## SrLa₂Ti₂O₇ in I4/mmm
r²SCAN results
remark: the magnetic order is undecided
net spin moment: 0.00 μB/atom

## HgSO₄ in C2/c
r²SCANh results
atomic volume: 13.5 Å^3/atom
experiment: HgSO4 (Pmn21): volume = 12.59 Å³/atom (diffraction)

## Fe₃PdB in Pm-3m
r²SCAN results
formation enthalpy: 0.12 eV per atom

## NdCuW₂O₈ in P-1
PET-OMat corrected by r²SCAN results
magnitude of the average coefficient of linear thermal expansion between 300 and 1200 K: 7.8 10⁻⁶/K

## Ge₃As₂ in P-3m1
r²SCAN results
net spin moment: 0.00 μB/atom

## RbMnOCl2 in I4/mcm
r²SCAN+U results
formation enthalpy: -1.75 eV per atom

## KNi₃Be₂Sb₂ in R-3m
r²SCAN+rVV10 results
crystal density: 5.89 g/cm^3
decomposition energy ΔEd (compound minus competing phases): 70 meV per atom
atomization energy per atom: 4.00 eV per atom
electronic density of states at the Fermi level N(EF): 0.47 per eV per atom

## FePO₄ in Cc
r²SCAN+U results
crystal density: 2.50 g/cm^3
decomposition energy ΔEd (compound minus competing phases): 29 meV per atom
experiment: FePO4 (α, trigonal, P3121): density = 3.02 g/cm³

## LiRh₂Bi in Fm-3m
the RPA on formation and cohesion (on PBEsol's orbitals) results
random-phase-approximation (RPA) formation energy: -0.31 eV per atom
cohesive energy E_coh from ACFDT-RPA: 4.01 eV per atom

## GdPtGa in P-62m
r²SCAN results
shear modulus μ: 37 GPa
Young's modulus: 101 GPa

## orthorhombic LaYO₃ in Pnma
r²SCAN results
shear modulus μ: 65 GPa
Young's modulus: 170 GPa

## K2Sr(O2)2 in P63/mmc
r²SCAN results
ε_elec from r2SCAN: 2.85

## Ni₂(AsO₄)Cl in I4₁/amd
r²SCAN+U results
atomic volume: 13.5 Å^3/atom

## Cs₂SiN₂ in C2/m
HSE results
calculated band gap: 1.91 eV

## FeNbO₄ in C2/m
PET-OMat, quasi-harmonic to first order (on a structure that the potential relaxed and DFT didn't) results
average linear thermal expansion coefficient at 300 K (machine-learning potential): 4.2 10⁻⁶/K
mean αL (ML potential, 300–1000 K): 5.4 10⁻⁶/K
average Grüneisen parameter at 300 K from a machine-learning potential: 0.79

## K₂AgBi in Cmcm, start: HSE06
GW (G₀W₀@HSE06) results
calculated band gap: 1.81 eV

## Cs₂Li₅Zn₂Cl₁₁ in C2
r²SCAN results
atomic volume: 27.3 Å^3/atom

## CoF₃ in I4₁/amd
r²SCAN+U results
max. AM spin splitting: 0.33 eV
mean altermagnetic spin-splitting energy ⟨ΔE⟩: 0.045 eV
altermagnetic (AM) stabilisation energy ΔE = min(E_non-AM) − min(EAM): 11.5 meV per magnetic atom

## Fe2ReO6 in P42/mnm
r²SCAN results
formation enthalpy: -1.66 eV per atom

## Li₃Sc₂S₄Cl in R-3m
r²SCAN results
shear modulus μ: 36 GPa
Young's modulus: 88 GPa

## ordered Cs₀.₇₅Rb₀.₂₅I in Im-3m
r²SCAN results
formation enthalpy: -1.75 eV per atom

## ScZr₅Al₂ in I4/mmm
r²SCAN results
atomic volume: 21.0 Å^3/atom

## NaPO₂F₂ in Pnma
PBE0 results
atomic volume: 15.1 Å^3/atom

## AgAl₃Te₅ in Cc
HSE results
calculated direct gap Eg^dir: 2.22 eV